Computed values

Crystal & Symmetry & System & expt. & Method & Volume [Å³ per atom] \\
\hline
orthorhombic Al$_{8}$BaSr & Cmmm & uniaxial strain ε = +0.8% along [100] & - & DFT (PBE) & 23.1 \\
trigonal C$_{5}$Si$_{4}$Zr & P3m1 & - & - & DFT (PBE) & 11.6 \\
PtSn4 & Ccce & +1% biaxial strain in the (001) plane & unstrained PtSn4 (Ccce): volume 23.39 Å³/atom (diffraction) & r2SCAN meta-GGA & 24.2 \\
cubic NiSb & Fm$\bar{3}$m & - & NiSb (P63/mmc): volume 17.22 Å³/atom (diffraction) & TPSS & 17.7 \\
tetragonal CdHgI$_{4}$ & P$\bar{4}$m2 & (001)-plane biaxial strain: -2.25% & - & PBE+D3(BJ) & 39.6 \\
BaSrMo2O6 & P4/mmm & - & - & PET-OMat-S (machine-learned potential) & 13.8 \\
Hf2ZrMoC4 & C2/m & - & - & SevenNet-0 (machine-learned potential) & 12.1 \\
NiAs-type PtSb & P6$_{3}$/mmc & - & volume 20.20 Å³/atom (diffraction) & PET-OMat-S (machine-learned potential) & 21.4 \\
SiO2 & P1 & - & volume 14.74 Å³/atom (diffraction) & PET-MAD-S 1.6 (machine-learned potential) & 17.0 \\
rock salt SY & - & - & volume 20.65 Å³/atom (diffraction) & LAK & 21.8 \\
Ca3WO6 & R-3 & -1% biaxial strain in the (0001) plane & unstrained Ca3WO6 (P21/c): volume 12.91 Å³/atom (diffraction) & r2SCAN meta-GGA & 13.9 \\
SnGeS3Se & P1 & +3% biaxial strain in the (001) plane & - & rSCAN & 28.2 \\
alpha-HgI$_{2}$ & P4$_{2}$/nmc & - & volume 39.46 Å³/atom (diffraction) & PBEsol+D3(BJ) & 37.1 \\
trigonal AlGaInP$_{3}$ & P3m1 & - & - & DFT (PBEsol) & 21.9 \\
tetragonal Cu$_{2}$ScTi & P4/mmm & (001)-plane biaxial strain: -3.6% & - & MACE-MPA-0 (machine-learned potential) & 15.6 \\
4H-Au & - & - & Au (Fm-3m): volume 16.96 Å³/atom (diffraction) & PET-OMat-S (machine-learned potential) & 18.0 \\